Simulation summary

r²SCAN run on hexagonal ZrMoN2 [P-6m2], 7.5 GPa finished: cell volume per atom = 11 Å³ per atom
GFN1-xTB (tight binding) run on rhombohedral SnGe [R-3m], biaxially strained by +3% in the (0001) plane finished: cell volume per atom = 29 Å³ per atom
RPBE run on rock-salt LaN [Fm-3m] finished: cell volume per atom = 19 Å³ per atom; vs expt.: volume 18.50 Å³/atom (diffraction)
PBE+U run on monoclinic BiNiO2F2 [C2/c] finished: cell volume per atom = 13 Å³ per atom
SevenNet-0 (machine-learned potential) run on orthorhombic HfTaGeO6 [Imm2] finished: cell volume per atom = 11 Å³ per atom
PET-OMat-S (machine-learned potential) run on FePtPdNi [Pmmm], -1.2% biaxial strain in the (010) plane finished: cell volume per atom = 13 Å³ per atom
vdW-DF-C09 run on tetragonal CdSnO2 [P4mm], 1 GPa (remark: doubtful: it relaxed to a cell whose proportions differ from the given one's by over 8%) finished: cell volume per atom = 16 Å³ per atom
PET-MAD-S 1.6 (machine-learned potential) run on Ge5SiN8 [I-4], +2.4% biaxial strain in the (001) plane finished: cell volume per atom = 11 Å³ per atom
GFN1-xTB (tight binding) run on RuCo2NiSi8 [P2/m], +0.5% biaxial strain in the (001) plane finished: cell volume per atom = 15 Å³ per atom
GGA-PBE run on B2 CoFe [Pm-3m] finished: cell volume per atom = 12 Å³ per atom; vs expt.: volume 11.66 Å³/atom (diffraction)
GGA-PBE run on rhombohedral GaInN2 [R-3m] finished: cell volume per atom = 12 Å³ per atom
PET-MAD-S 1.6 (machine-learned potential) run on hexagonal MoTaN2 [P-6m2] finished: cell volume per atom = 10 Å³ per atom
PBEsol+D3 run on hexagonal AlN [P6_3/mmc], +1.5% [11-20] uniaxial strain finished: cell volume per atom = 9 Å³ per atom; vs expt.: unstrained AlN (P63mc): volume 10.43 Å³/atom (diffraction)
SevenNet-0 (machine-learned potential) run on tetragonal HfZr2N3 [I4/mmm] finished: cell volume per atom = 12 Å³ per atom
DFT-LDA run on orthorhombic OsRh3B8 [Amm2], biaxially strained by -1.6% in the (001) plane finished: cell volume per atom = 9 Å³ per atom
r2SCAN+D3(BJ) run on orthorhombic Cu2SeBr2 [Pmmm] finished: cell volume per atom = 26 Å³ per atom